Calculated properties

the (100) CsRbPdS2 surface (Imm2) (d_slab = 11.0 Å) was studied in mTASK, where its VBM depth below vacuum equals 1.81 eV.

A (001) slab of rubidium tetrabromoaurate (RbAuBr4) (P21/c) (d_slab = 13.1 Å) was studied in mBEEF, where its VBM depth below vacuum equals 7.27 eV.

Within N12, the neutral point defect V_La in LaRuGe3 (I4mm) (25-atom supercell) is found to have a DOS within ~0.4 eV of E_F of 0.526 states/eV per atom.

Within HSE06, Na2H4AlO4Cl (P4/nmm) is found to have a theoretical largest gap near E_F of 6.449 eV and a theoretical ε(lowest unoccupied) − ε(highest occupied) of 6.449 eV.

tellurantimony (antimony(III) telluride) was studied in HSE06+D3, where its theoretical largest gap near E_F equals 0.563 eV and its theoretical ε(lowest unoccupied) − ε(highest occupied) equals 0.563 eV. Measurements on it find a band gap of 0.2 eV (layered quintuple-layer structure, scanning tunneling spectroscopy).

BaWFeP2 (I-4m2) was studied in LDA (remark: doubtful: it includes the strain energy of another functional's geometry), where its formation energy per atom equals -0.67 eV/atom.

Within HISS, the point defect Li_Al (site 2 of 3) in MoAl5 (P6322) (10% Li doping) is found to have a DOS within ~0.4 eV of E_F of 0.384 states/eV per atom.

Within HSE06, a neutral In vacancy in Zr4InSiC2 (P-6m2) (32-atom cell) is found to have a DOS within ~0.4 eV of E_F of 0.352 states/eV per atom.

Ti2CdC (P63/mmc) was studied in r²SCAN, where its DOS within ~0.4 eV of E_F equals 0.594 states/eV per atom.

the (100) tetragonal molybdenum digermanide surface (d_slab = 4.9 Å) was studied in PBEsol+DMFT, where its largest lasting magnetic moment of any d shell in the paramagnetic regime equals 0.095 μB, its largest instantaneous d-shell moment m_inst equals 1.765 μB and its mass enhancement factor equals 1.067.

Ca4GeTe5 (I4/mmm) was studied in HSE06, where its theoretical energy gap equals 1.58 eV.

The point defect P_Se (site 1 of 4) in TaMoS2Se2 (P3m1) (substitution level 1/12) was studied in r2SCAN+D3(BJ), where its DOS within ~0.4 eV of E_F equals 0.452 states/eV per atom.

La2RuIrP2O2 (P-4m2) was studied in r²SCAN, where its DOS within ~0.4 eV of E_F equals 0.161 states/eV per atom.

Within PBEsol, a (10-10) film of Mn2Fe3Al4 (about 14 Å thick (on the ordered crystal's own axes)) is found to have a net magnetic moment μ of 0.91 μ_B/atom.

the (100) Ru2CoAl3 surface (P4/nmm) (d_slab = 10.4 Å) was studied in LDA, where its work function Φ equals 5.00 eV.

Mn2Fe10CoNi (Amm2) was studied in PBEsol (remark: doubtful), where its formation energy per atom equals 0.05 eV/atom.

Within LMBJ, Sr-åkermanite (strontium magnesium disilicate) (remark: doubtful) is found to have a directionally averaged hole effective mass (harmonic mean) of 4.445 m_e.

A (11-20) film of RbNaTlBi (about 11 Å thick (on the ordered crystal's own axes), with In for the outermost Na) was studied in PBEsol, where its E_vac − E_CBM equals 3.15 eV.

The point defect Br_Se (next to 1 Mo and 2 Re) in a sheet of TaMoReSe6 (substitution level 1/18) was studied in HSE06, where its theoretical largest gap near E_F equals 0.925 eV, its theoretical ε(lowest unoccupied) − ε(highest occupied) equals 0.925 eV, its total magnetic moment per cell equals 1 μB and its largest on-site spin moment equals 0.426 μB.

Within r2SCAN+SOC, the neutral point defect Y_i in YGaAl2 (P4/mmm) (32-site supercell, all Δμ = 0 relative to the elemental phases) is found to have a defect formation energy of 0.67 eV.

Within PBEsol+SOC, Sb substituting for Pd in PdSiS3 (C2/m) (1 in 6) (remark: doubtful) is found to have a total magnetic moment per cell of 0.345 μB, a largest on-site spin moment of 0.153 μB and a maximum absolute m_orb over all atomic sites of 0.009 μB.

Sc4PdGa3 (P4/mmm) was studied in PET-OMat-S (machine-learned potential), where its formation energy per atom equals -0.67 eV/atom.

The point defect Re_Ag in 3R-silver indium oxide (substitution level 1/7) was studied in HISS (remark: doubtful: differences from other cells or methods may come from unequal k-meshes, smearings or other settings), where its largest on-site spin moment equals 2.375 μB.

the (010) Pt3S2Se2Te2 surface (Cm) (d_slab = 3.8 Å) was studied in SG4, where its VBM depth below vacuum equals 5.09 eV.

Within HISS, LaNi4In6 (I-42m) is found to have a DOS within ~0.4 eV of E_F of 0.335 states/eV per atom.

Within PET-MAD-S 1.6 (machine-learned potential), Ta5Pd (Cmmm) is found to have a VRH shear modulus G of 63.48 GPa, an E_Hill of 169.7 GPa, a VRH Poisson's ratio of 0.337, a speed of sound (longitudinal, polycrystalline) of 4.011 km s⁻¹, a polycrystalline transverse sound velocity of 1.991 km s⁻¹ and a Debye characteristic temperature from elastic data of 256.3 K.

The neutral point defect V_Sn in Mg4Ag3Sn (R-3m) (32-site supercell, all Δμ = 0 relative to the elemental phases) was studied in PBEsol, where its defect formation energy equals 0.61 eV.

Cu substituting for Ta in TaS2 (R-3m) (1 in 8) was studied in HSE06, where its DOS within ~0.4 eV of E_F equals 0.346 states/eV per atom.

Within HSE06, the neutral point defect B_i in Ba2CuN2 (I4/mmm) (25-site supercell, all Δμ = 0 relative to the elemental phases) (remark: doubtful: it includes the strain energy of another functional's geometry) is found to have a defect formation energy of -4.48 eV.

The point defect Si_Al in LiZn2AlO4 (I-42m) (substitution level 1/5) was studied in MACE-MPA-0 (machine-learned potential), where its energy of substitution equals 0.60 eV.

the (010) HT-TiPtGe surface (d_slab = 3.9 Å) was studied in LDA, where its theoretical energy gap equals 0.00 eV.

Within MACE-MPA-0 (machine-learned potential), Sr6GeO8 (Fm-3m) is found to have a VRH shear modulus G of 56.05 GPa, an E_Hill of 138.4 GPa, an elastic constant C11 of 167.4 GPa, an elastic constant C12 of 46.90 GPa, an elastic constant C44 of 53.42 GPa and a VRH Poisson's ratio of 0.235.